A nanosheet of Ta2CSeTe (bilayer, 0° twist, Te atop C) was studied in LDA (VWN), where its electronic DOS in a window of about ±0.2 eV centered on the Fermi energy equals 0.195 states/eV per atom.
Hf2O (space group P-3m1) was studied in SevenNet-0 (machine-learned potential), where its formation energy per atom equals -1.88 eV per atom.
Nb2S3 (space group P21/m) was studied in r²SCAN (remark: doubtful: the cell's symmetry or starting geometry may have kept it from a lower structure), where its electronic DOS in a window of about ±0.4 eV centered on the Fermi energy equals 0.459 states/eV per atom.
post-perovskite MgGeO3 (space group Cmcm) was studied in GGA-PBEsol, where its formation energy per atom equals -2.15 eV per atom. Measurements on MgGeO3 (phase not stated) find a formation enthalpy of -2.5046 eV/atom (298 K).
Within LDA, tiemannite (mercury selenide) is found to have an isotropic shear modulus μ (Hill approximation) of 14.86 GPa, an E_VRH of 41.05 GPa, a single-crystal elastic constant C11 of 67.85 GPa, a single-crystal elastic constant C12 of 52.45 GPa, a single-crystal elastic constant C44 of 23.03 GPa and a Poisson's ratio νH in the Hill approximation of 0.381. Measurements on it find a shear modulus of 14.8 GPa (isotropic average of measured elastic constants), a C11 of 62.2 GPa (zinc blende, 292 K, ultrasound), a C12 of 46.4 GPa (ultrasonic), a C44 of 22.01 GPa (300 K, 10 MHz ultrasonic pulse-echo) and a Poisson's ratio of 0.361 (isotropic average of measured elastic constants).
AlNi2Si2 (space group P-3m1) was studied in SevenNet-l3i5 (machine-learned potential), where its average volume per atom equals 12.7 A^3/atom.
Within PET-MAD-S 1.6 (machine-learned potential), NbMoAs2 (space group C2) (3 + 3 superlattice) is found to have an average volume per atom of 16.9 A^3/atom.
Zn2NaCsAsP (space group Pm) (periodic 2/2 multilayer) was studied in GGA-PBEsol, where its direction-averaged hole mass mh (harmonic mean) equals 0.389 m_0.
Zn2FeMnZr4 (space group Pmma) (periodic 2/2 multilayer) was studied in SevenNet-l3i5 (machine-learned potential), where its average volume per atom equals 17.7 A^3/atom.
ZnZrHfN (space group C2/m) (periodic 2/2 multilayer) was studied in HSE06, where its calculated electronic band gap equals 0.00 eV.
1T-VTe2 (space group P-3m1) was studied in RPA@PBEsol (remark: doubtful: it includes the strain energy of another functional's geometry), where its formation energy per atom equals -0.41 eV per atom.
Zn5CdSe3S3 (space group R3) (periodic 1/1 multilayer) was studied in Stillinger-Weber (force field), where its single-crystal elastic constant C44 equals 34.72 GPa, its highest zone-center phonon frequency of the computed cell equals 439.1 cm^-1, its Poisson's ratio νH in the Hill approximation equals 0.306, its longitudinal wave speed cL in a polycrystal equals 5.264 km/s, its aggregate shear-wave velocity VS equals 2.781 km/s and its elastic-constant Debye temperature TD equals 329.6 K.
ordered Mo0.5W0.5Al5 (space group P312) (periodic 1/1 multilayer) was studied in HSE06, where its formation energy per atom equals -0.23 eV per atom.
Within MACE-MPA-0 (machine-learned potential), Bi2Sn4RbCs3Sb2 (space group Cm) (periodic 1/1 multilayer) is found to have an elastic-constant Debye temperature TD of 121.8 K.
Al2PdNiMg4 (space group P-6m2) (periodic 3/3 multilayer) was studied in HSE06, where its average volume per atom equals 17.4 A^3/atom.
VDy2AsO8 (space group I-4m2) (periodic 1/1 multilayer) was studied in HSE06, where its net magnetic moment μ equals 0.83 Bohr magnetons per atom.
SnRh3 (space group Pm-3m) was studied in r²SCAN, where its electronic DOS in a window of about ±0.4 eV centered on the Fermi energy equals 1.000 states/eV per atom.
LuNbCo4 (space group F-43m) was studied in TASK (remark: doubtful: the cells may be in different spin or electronic states, so their differences needn't come from the stated change), where its electronic DOS in a window of about ±0.4 eV centered on the Fermi energy equals 1.111 states/eV per atom.
W4TaZrHf2Si4 (space group Aem2) (periodic 2/2 multilayer) was studied in r²SCAN, where its average bond length from Zr to its 15 closest atoms equals 3.028 angstrom.
Within GGA-PBEsol, AlAu2 (space group Pnma) is found to have an average volume per atom of 16.2 A^3/atom.
GeSSe (space group C2/m) was studied in SCAN+rVV10, where its direction-averaged hole mass mh (harmonic mean) equals 1.491 m_0.
Within HSE06, Zr3Hf3Ge2N (space group P31m) (periodic 1/1 multilayer) is found to have a calculated electronic band gap of 0.00 eV.
Within mBEEF, iron dinitride (FeN2) (space group Pnnm) is found to have an electronic DOS in a window of about ±0.4 eV centered on the Fermi energy of 0.617 states/eV per atom.
Within r2SCAN+SOC, AgAuIn4 (space group P-6m2) (3 + 3 superlattice) is found to have an average volume per atom of 22.8 A^3/atom.
Within PBEsol+DMFT, Ni2Mn2Pt (space group P4/n) (periodic 2/2 multilayer) is found to have a calculated electronic band gap of 0.00 eV.
AgSb (space group Pmma) was studied in mBEEF, where its electronic DOS in a window of about ±0.4 eV centered on the Fermi energy equals 0.367 states/eV per atom.
Within MACE-MPA-0 (machine-learned potential), Ca2SiGeO6 (space group R-3m) (periodic 2/2 multilayer) is found to have a formation energy per atom of -2.63 eV per atom.
Au2Li (space group Fd-3m) was studied in rSCAN, where its calculated electronic band gap equals 0.00 eV.
PtRuV2 (space group Pmmm) (periodic 4/4 multilayer) was studied in r²SCAN, where its average volume per atom equals 13.8 A^3/atom.
Within PET-OMAD-S (machine-learned potential), ordered YSi0.5Ge0.5 (space group C2/m) (periodic 4/4 multilayer) is found to have an average volume per atom of 21.5 A^3/atom.
Within HSE06, Au2KFrTe2 (space group P-3m1) is found to have an average volume per atom of 34.5 A^3/atom.
NbTiMoCo (space group P4mm) was studied in r²SCAN, where its lattice parameter along the a axis equals 3.128 angstrom, its cell parameter along the c axis equals 6.102 angstrom, its density equals 8.221 g/cm³, its average nearest-neighbor distance ⟨dNN⟩ equals 2.675 angstrom and its average bond length from Mo to its 14 closest atoms equals 2.876 angstrom.